compound; symmetry; system; method; remark; result; experiment
ordered AlP0.2As0.8; #44; -; DFT (PBEsol); doubtful; effective mass of electrons 0.31 m_e; -
In2Ga2BAs5; #119; +3% uniaxial deformation along [110]; GAM; without LO-TO splitting; highest phonon wavenumber at q = 0 (without LO–TO splitting) 501 cm^-1; -
AgInGeTe2S2; #5; -; RPA@r2SCAN; doubtful: it includes the strain energy of another functional's geometry; formation enthalpy -0.36 eV/atom; -
Cu6SnWSe4S4; #44; -; PET-OMat-S (machine-learned potential); -; volume 21.5 Å³ per atom; -
Rb2SnHg2Te4; #12; -; PET-OMAD-S (machine-learned potential); -; lowest optical-branch frequency at the BZ center (negative for an imaginary mode) 27.11 cm^-1; -
RuPSe; #14; +2.25% biaxial (001) strain at constant perpendicular cell length; r2SCAN meta-GGA; -; computed Eg^dir 0.879 eV; -
ZrVAl2; #123; cell parameters taken from TiVAl2; HSE06 hybrid DFT; -; computed band gap 0.00 eV; -
In4Ga2Sb5As; P3m1; -; DFT (PBEsol); -; "elastic stiffness coefficient c44 20.66 GPa; Poisson's ratio (Hill) 0.290; empirical Vickers hardness estimate 3.446 GPa; isotropic aggregate VP 3.699 km s⁻¹; speed of sound (shear waves, polycrystal) 2.013 km s⁻¹; Debye characteristic temperature from elastic data 211.7 K"; -
Ta2GeB; P63/mmc; -; DFT-LDA; -; formation enthalpy -0.55 eV/atom; -
Ta4NiIr7; #12; (001)-plane biaxial strain: +2%; PET-OMat-S (machine-learned potential); -; volume 15.6 Å³ per atom; -
GeSn2SiO8; Cmm2; -; r2SCAN meta-GGA; -; formation enthalpy -2.06 eV/atom; -
MoVP; #189; -; MACE-MPA-0 (machine-learned potential); -; volume 13.3 Å³ per atom; -
D019 Fe3Ga; -; (10-10)-plane biaxial strain: +0.8%; MS-B86bl; -; "DOS within ~0.2 eV of EF 0.564 states/eV per atom; spin polarisation in the vicinity of the Fermi level -43.38 %; maximum spin magnetic moment on a single atom 2.405 Bohr magnetons; strain energy 1.315 meV per atom; average of the two in-plane principal stresses (tension taken as positive) 2.323 GPa"; unstrained Fe3Ga (Fm-3m): ordered moment 1.7 μB (for Fe)
WCuPtNi; #119; -; HSE06 hybrid DFT; -; formation enthalpy 0.06 eV/atom; -
LaFeIrSi2; #119; -; HSE06 hybrid DFT; without LO-TO splitting; highest phonon wavenumber at q = 0 (without LO–TO splitting) 426 cm^-1; -
AgO2F6; P-1; at 1 GPa; vdW-DF-C09; -; volume 11.3 Å³ per atom; -